Calculated properties

[DFT-r2SCAN] Ba2Mn3AsP3 (space group Imm2): heat of formation = -1.0 eV atom⁻¹
[r²SCAN+U+rVV10] NaMnVBr6 (space group C2): heat of formation = -1.3 eV atom⁻¹
[DFT-r2SCAN] CsLi2(OH)3 (space group P21/m): calculated energy gap = 5.1 eV
[DFT-r2SCAN] Be2PtCo (space group Fm-3m): density = 11.23 g/cm3, energy relative to the most stable decomposition products = -50 meV/atom, E_coh = 5.06 eV atom⁻¹, density of states at the Fermi energy = 0.22 per eV per atom
[DFT-HSE06] Na5TlSe4 (space group I222): atomic volume = 29 Å³/atom
[DFT-r2SCAN] Bi3Sn3Ir2 (space group R-3): G-modulus = 17 GPa, elastic modulus = 47 GPa
[DFT-r2SCAN] NbMgEuSrO6 (space group Cm): atomic volume = 12 Å³/atom
[DFT-r2SCAN] PbTl2TeBr2 (space group I4/mmm): heat of formation = -0.8 eV atom⁻¹
[AFQMC on cohesion (against r²SCAN)] rorisite (CaClF) (space group P4/nmm): change in cohesive energy on going from DFT to auxiliary-field QMC = -0.07 eV atom⁻¹
[DFT-r2SCAN] EuBaLi2Sb2 (space group P-3m1): G-modulus = 26.7 GPa, elastic modulus = 64 GPa
[DFT-r2SCAN] LaLiSiO4 (space group I-4): atomic volume = 12 Å³/atom
[r²SCAN+U] MnScF6 (space group P4/m): atomic volume = 15 Å³/atom
[r²SCAN+rVV10] BaPdSi2O6 (space group I4/mmm): net magnetic moment μ = 0.0 Bohr magnetons per atom
[DD-r²SCANH with spin-orbit coupling] CuBe2AlSe4 (space group Pc): calculated energy gap = 3.6 eV
[r²SCAN+rVV10] KOsF6 (space group R-3): atomic volume = 14 Å³/atom [expt.: volume 15.14 Å³/atom (diffraction)]
[DFT-r2SCAN] Ag2PtRb2Cs2 (space group I2_12_12_1): net magnetic moment μ = 0.0 Bohr magnetons per atom
[r²SCAN+U] PbCoO5P (space group C2/c): density = 6.41 g/cm3, energy relative to the most stable decomposition products = 33 meV/atom
[DFT-PBE] Sr2MgBi2 (space group Cmc21): atomic volume = 36 Å³/atom
[DFT-r2SCAN] TiPd3Hg2Se6 (space group P-3m1): net magnetic moment μ = 0.0 Bohr magnetons per atom
[DFT-HSE06] Pd3S4Br2 (space group C2/m): calculated minimum direct band gap = 1.54 eV
[DFT-r2SCAN] GaPd2Y (space group Pnma): heat of formation = -0.9 eV atom⁻¹
[DFT-r2SCAN] LuCeBa2O6 (space group Pm): heat of formation = -3.2 eV atom⁻¹
[DFT-PBE] NpPd3Be2 (space group P6/mmm): heat of formation = -0.4 eV atom⁻¹
[r²SCAN+U] TiNiCu2O4 (space group P2/m): incompressibility = 160 GPa
[DFT-r2SCAN] NaNbS2 (space group P63/mmc): density = 4.20 g/cm3, energy relative to the most stable decomposition products = 6 meV/atom, E_coh = 4.78 eV atom⁻¹
[DFT-r2SCAN] Ca2PCl (space group R-3m): atomic volume = 25 Å³/atom
[DFT-r2SCAN] Ti4ScC4N (space group I4/m): atomic volume = 10 Å³/atom
[DFT-r2SCAN] In2CuZr6 (space group P-62m): heat of formation = -0.2 eV atom⁻¹
[r²SCAN+rVV10] PdU2Sb4 (space group P-4m2): density = 9.85 g/cm3, energy relative to the most stable decomposition products = -12 meV/atom, E_coh = 4.55 eV atom⁻¹, density of states at the Fermi energy = 0.46 per eV per atom
[DFT-r2SCAN] Fe2CuGe2N5 (space group C2): atomic volume = 11 Å³/atom
[DFT-HSE06] Y3LaS6 (space group P2_1/m): calculated energy gap = 1.9 eV
[r²SCAN+U] Sr2Ni3Te2O12 (space group C2): density = 5.18 g/cm3, energy relative to the most stable decomposition products = 10 meV/atom